{"formula": "Co2Si-type Ni2Ge", "xc": "PBE", "DOS within ~0.4 eV of E_F [states/eV per atom]": 0.493}
{"formula": "body-centered cubic Ni", "xc": "MEAM (force field)", "average volume per atom [Å^3/atom]": 10.9, "experimental value": "Ni (Fm-3m): volume = 10.94 Å³/atom (293 K, diffraction)"}
{"formula": "Cs4HgNi3F12", "sg": "#166", "xc": "PBE", "remark": "doubtful", "electron effective mass [m_0]": 8.06}
{"formula": "Ga2NAs", "sg": "#156", "case": "+1% (10-10) biaxial strain", "xc": "PET-OMAD-S (machine-learned potential)", "average volume per atom [Å^3/atom]": 16.8}
{"formula": "TiPdSi2", "sg": "#11", "xc": "LDA", "average volume per atom [Å^3/atom]": 14.4}
{"formula": "Sr2AlNbO6", "sg": "#123", "case": "-1% (100) biaxial strain", "xc": "PBEsol", "remark": "doubtful", "directionally averaged hole effective mass (harmonic mean) [m_0]": 1.228}
{"formula": "MgNiFe4O8", "sg": "#160", "case": "-2.4% (0001) biaxial strain, out-of-plane dimension fixed", "xc": "PBEsol", "remark": "not the ground state; doubtful: the cells may be in different spin or electronic states, so their differences needn't come from the stated change", "DOS within ~0.4 eV of E_F [states/eV per atom]": 0.598, "spin polarization ratio near the Fermi energy [%]": -93.89, "largest on-site spin moment [μB]": 3.280, "strain energy E_s [meV/atom]": 17.70, "half-trace of the in-plane stress tensor (compression negative) [GPa]": -12.30}
{"formula": "wurtzite AlN", "sg": "P63mc", "case": "-1.5% uniaxial strain along [11-20]", "xc": "MACE-MPA-0+D3(BJ) (machine-learned potential)", "strain energy E_s [meV/atom]": 2.302, "uniaxial normal stress (compression negative) [GPa]": -4.790}